First-principles data

| formula | space group | system | functional | remark | ionisation energy [eV] | expt. |
|---|---|---|---|---|---|---|
| As1 Ga2 P1(11-20) surface | P3m1, No. 156 | 3.9 Å film | LDA | - | 5.74 | - |
| indium nitride(110) surface | F-43m, No. 216 | 7.1 Å film | PBE+D4 | - | 5.27 | - |
| S1 Se1 Sr2(110) surface | P4/mmm, No. 123 | 6.2 Å film | PBE | - | 4.61 | - |
| rhombohedral bismuth selenide | - | freestanding sheet, 2 layers | PBE+D3 | - | 5.66 | - |
| cubic sodium selenoantimonate(001) surface | I-43m, No. 217 | 7.4 Å film | r2SCAN+D4 | - | 6.24 | - |
| C1 La1 Li3 Se1(11-20) surface | P3m1, No. 156 | 10.1 Å film | r2SCAN | - | 2.92 | - |
| 3R-WS2 | R3m | sheet, 1 layer | optB88-vdW | - | 5.92 | WS2 (R3m): ionisation energy 5.74 eV (film, 1 layer) |
| Al1 Au1 Te2(11-20) surface | P3m1, No. 156 | 4.4 Å film | LDA | - | 5.44 | - |
| Sb4S5Se | Cm | sheet, 1 layer | PBE+D3(BJ) | doubtful | 5.56 | - |
| InAlN2 | P3m1 | (11-20) surface, 10.0 Å film | r2SCAN | - | 5.43 | - |
| S1 Se1 Sn2(100) surface | Pmn2₁, No. 31 | 6.2 Å film | LDA | - | 5.38 | - |
| magnesium metavanadate(110) surface | C2/m, No. 12 | 6.5 Å film | LDA+U | - | 7.59 | - |
| barium hafnium sulfide(11-20) surface | P3m1, No. 156 | 4.4 Å film | PBE0@PBE | - | 6.44 | - |
| 3C-SiC | F-43m | (110) surface, 9.3 Å film, hydrogen-capped | LDA | - | 5.22 | - |
| GaAlAs2 | P3m1 | (11-20) surface, 10.0 Å film | HSE06 | - | 5.71 | - |
| ferroelectric orthorhombic hafnium oxide(100) surface | - | 7.8 Å film | PBE | - | 6.99 | - |
| Li2 Nb1 O6 Ta1(11-20) surface | R-3, No. 148 | 5.2 Å film | PBEsol | - | 6.92 | - |
| C4 Pd1 Pt1 Rb4(010) surface | C2/m, No. 12 | 10.7 Å film | PBE | - | 1.93 | - |
| As4 Sr3(010) surface | Fdd2, No. 43 | 13.3 Å film | rev-vdW-DF2 | - | 3.52 | - |
| rock-salt PbTe | Fm-3m | (001) surface, 13.1 Å film | r2SCAN | - | 4.81 | PbTe (Fm-3m): ionisation energy 5 eV (sum of gap and electron affinity) |
| chloromagnesite (magnesium chloride) | - | freestanding sheet, 4 layers | revPBE+D3(BJ) | - | 8.00 | - |
| silicon(111) surface | - | 12.6 Å film, hydrogen-capped | RPBE | - | 4.79 | - |
| Bi1 Sb1 Se1 Te2 | R3m, No. 160 | freestanding sheet, 1 layer | PBEsol+D3(BJ) | - | 5.05 | - |
| beta-TaNO(010) surface | - | 7.6 Å film | PBE | - | 3.29 | - |